Calculated properties

| compound | symmetry | case | experiment | method | remark | result |
|---|---|---|---|---|---|---|
| tetragonal Al5P2As3 (100) | #119 | 4.0 Å slab | - | DFT-r2SCAN | - | calculated minimum vertical band gap 2.594 eV |
| AlB2-type HfB2 | #191 | - | a = 3.133, c = 3.463 Å (polycrystal, 91.4% dense, X-ray diffraction), density 11.2 g/cm³ (ceramic, bulk density) | DFT-PBE | - | unit-cell parameter a 3.147 Å; c-axis length 3.494 Å; ρ 11.09 g cm⁻³; ⟨dNN⟩ 2.051 Å; average distance from Hf to its 12 nearest neighbors 2.521 Å |
| cubic NbTa7 | #229 | substitutional scandium impurity at the tantalum site (ScTa) (next to 8 Ta), substitution level 1/28 | - | PET-OMat-S (machine-learned potential) | - | substitution energy E_sub 0.91 eV |
| rhombohedral ScSbSTe2 | #160 | two-dimensional (2D) nanosheet, 2-layer slab | - | DFT-PBEsol | doubtful: it includes the strain energy of another functional's geometry | cleaving energy 0.50 J m⁻² |
| L10 NiFe | P4/mmm | (110) surface, 7.1 Å film | - | DFT-PBE | - | ⟨dNN⟩ 2.470 Å; film thickness measured between the outermost atomic centers 5.288 Å; shortest interatomic distance 2.462 Å |
| rock-salt PbTe | #225 | substitutional silver impurity at the lead site (AgPb), substitution level 1/16 | - | DFT-PBEsol | - | unit-cell parameter a 6.397 Å; average of the 6 shortest interatomic distances from the doping site 3.071 Å; change in cell volume per atom -2.244 % |
| trigonal MoTaSe4 | #164 | - | - | DFT-PBE | - | average DOS within approximately ±0.4 eV of the Fermi level 0.341 states/eV per atom |
| CoNiCu | P3m1 | - | - | SevenNet-0 (machine-learned potential) | - | elastic stiffness coefficient c44 35.43 GPa |
| tetradymite-type Sb2SeTe2 | R-3m | Cl substituting for Se, under -0.8% of biaxial strain in the (0001) plane (on the ordered crystal's own axes), 1 in 7 | - | PBE+D3 | - | calculated energy separation between the highest filled and lowest empty states 0.000 eV |
| NbWMo2 | Cmm2 | (010) surface, 4.5 Å film | - | DFT-PBE | - | ⟨dNN⟩ 2.574 Å; film thickness measured between the outermost atomic centers 2.417 Å; shortest interatomic distance 2.488 Å |
| InGaNAs | P3m1 | (11-20) surface, 5.4 Å film | - | DFT-PBEsol | - | electron affinity χ 4.58 eV |
| tetragonal GaAlCu2S4 | #82 | neutral copper vacancy (VCu) (site 2 of 2), 32 atoms per supercell | - | r²SCAN+rVV10 | doubtful: the moment doesn't fit the electron count, so bands are partly filled on this k-mesh | net magnetic moment of the simulation cell (spin only) 0.800 μ_B; highest spin moment of any atom 0.086 μ_B |
| BiSbSTe2 | - | P substituting for Te (next to 2 Bi and 1 Sb) in a sheet, 12.5% P | - | DFT-PBEsol | doubtful | net magnetic moment of the simulation cell (spin only) 0.353 μ_B; highest spin moment of any atom 0.027 μ_B |
| trigonal GaNbC2 (11-20) | #164 | 3.5 Å slab | - | DFT-PBEsol | - | valence band maximum below the vacuum level 4.64 eV |
| orthorhombic Zr3HfO8 | #38 | substitutional scandium impurity at the zirconium site (ScZr) (site 1 of 2), substitution level 1/6 | - | DFT-PBE | - | substitution energy E_sub 2.62 eV |
| monoclinic Ni3Co3FePt | #12 | - | - | DFT-PBEsol | - | ρ 11.22 g cm⁻³; ⟨dNN⟩ 2.505 Å; unit-cell parameter a 7.111 Å; b 7.057 Å; c-axis length 5.028 Å; conventional unit-cell parameter β 134.9 ° |
| rhombohedral Ga2TeSe | #160 | two-dimensional (2D) nanosheet, 2-layer slab | GaTe0.5Se0.5 (alloy, monoclinic, C2/m): band gap 1.8 eV (nanostructure, photoluminescence) | PBEsol+D3 | - | calculated minimum vertical band gap 1.002 eV |
| cubic Al2CoRu | #225 | substitutional germanium impurity at the aluminum site (GeAl), substitution level 1/16 | - | DFT-PBEsol | - | unit-cell parameter a 5.814 Å; average of the 8 shortest interatomic distances from the doping site 2.492 Å; change in cell volume per atom -0.015 % |
| zinc-blende AlAs (110) | - | 18.1 Å slab | - | DFT-PBEsol | - | surface energy 0.81 J m⁻² |
| Sc2GaN3 | Cmc21 | - | - | revPBE | - | mean atomic volume 13.2 Å3/atom |
| In3Sb3Se2STe6 | - | sheet | - | r²SCAN+D4 | doubtful: it includes the strain energy of another functional's geometry | enthalpy of mixing from the two-dimensional end members InSbSeTe2 and InSbSTe2 of the same structure type -0.692 meV per atom |
| tetragonal BiNb (110) | #109 | 5.5 Å slab | - | WC | - | calculated band gap 0.00 eV |
| trigonal GeSi4C | #156 | substitutional antimony impurity at the germanium site (SbGe), substitution level 1/4 | - | DFT (LDA) | - | substitution energy E_sub 0.83 eV |
| ZrMo2O8 | P-3m1 | sheet, 2 layers | - | r²SCAN+rVV10 | - | electron affinity χ 5.57 eV |